Calculated properties

Within GGA-PBEsol, HfWO5 [I4mm] (at 20 GPa) is found to have a calculated band gap of 1.47 eV. In the lab, HfSiO4 (amorphous) shows a band gap of 6.0 eV. Within PBE0, HfSiO4 [F-43m] is found to have a calculated band gap of 7.10 eV. P2OTe2 [P4/nmm] was studied in HSEsol, where its calculated band gap equals 0.00 eV. Within revPBE, Cd2BiTaO6 [R-3] (-2% biaxial strain in the (0001) plane) is found to have a calculated band gap of 2.18 eV. Within PBE+D3(BJ), Sb2STe2 [P3m1] (-3.6% isotropic strain within the (0001) plane) is found to have a calculated band gap of 0.00 eV. Within HSE06@PBE, a sheet of GeSb2Se2Te2 (+1.5% biaxial strain in its plane) (remark: doubtful: the step to a band edge, which was taken from another method's bands, may not hold here) is found to have a calculated band gap of 0.84 eV. Within r2SCAN meta-GGA, ordered Ga0.5Al0.5As0.25Sb0.75 [R3m] (-2.25% strain along [0001], no Poisson relaxation) is found to have a calculated band gap of 0.72 eV. ordered Ga0.25Al0.75P0.25Sb0.25As0.5 [Amm2] (+2.4% isotropic strain within the (001) plane) was studied in GGA-PBE, where its calculated band gap equals 0.61 eV. Within GGA-PBEsol, SiC7 [P-43m] (under biaxial strain of +2.4% in the (001) plane, other dimensions fixed) is found to have a calculated band gap of 2.09 eV. ordered K0.5Rb0.5H [P4/mmm] was studied in GGA-PBE, where its calculated band gap equals 2.24 eV. Experiment gives unstrained MgTi2O5 (Cmcm) a band gap of 3.6 eV (298 K). karrooite (MgTi2O5) [Cmcm] (+1% isotropic strain within the (100) plane) was studied in SCAN, where its calculated band gap equals 3.27 eV. Within HSE06@PBE, ordered Sn0.5Si0.5SSe [P2/m] is found to have a calculated band gap of 1.19 eV. Measurements on SbTeI (phase not stated) find an optical gap of 1.25 eV (along c, light polarised E parallel to c). SbTeI [P21/c] was studied in PBE0@PBE, where its calculated band gap equals 1.89 eV. Within WC, NaSc2AgO4 [C2/m] is found to have a calculated band gap of 2.28 eV. Within GGA-PBE, ordered Hf0.5Zr0.25Ti0.25N [R3m] (uniaxial strain ε = +1.5% along [11-20]) is found to have a calculated band gap of 0.00 eV. TaNbO5 [I4mm] was studied in revPBE, where its calculated band gap equals 1.37 eV. Within RPBE, GeSi2N4 [Pm] (-3% biaxial strain in the (100) plane) is found to have a calculated band gap of 3.99 eV. As measured, VO2 (monoclinic, P21/c) has an optical gap of 0.62 eV (semiconducting phase, just below the 340 K transition, optical measurements). VO2 [Imma] (spins ferromagnetic) was studied in DFT-LDA, where its calculated band gap equals 0.00 eV. Within r2SCAN meta-GGA, TlIn2P3 [P3m1] (+3% uniaxial strain along [1-100]) (remark: doubtful: the gap is so narrow that the bands may be crossed or inverted) is found to have a calculated band gap of 0.13 eV. Ti2NbCN2 [P-3m1] (-1.5% isotropic strain within the (0001) plane) was studied in r2SCAN meta-GGA, where its calculated band gap equals 0.00 eV. Cd3SeTe2 [P-3m1] was studied in MS2, where its calculated band gap equals 0.00 eV. RuNiAl3 [I4mm] (under 2.5 GPa pressure) was studied in PW91, where its calculated band gap equals 0.00 eV. Within GGA-PBE, LaPt2B [P6222] (+3% biaxial strain in the (0001) plane) is found to have a calculated band gap of 0.00 eV. Measurements on unstrained PbS0.5Se0.5 (alloy, Fm-3m) find a band gap of 0.33 eV (300 K). ordered PbS0.5Se0.5 [P3m1] (lattice parameters set to Hg2SSe values) was studied in HSE06 hybrid DFT, where its calculated band gap equals 1.03 eV.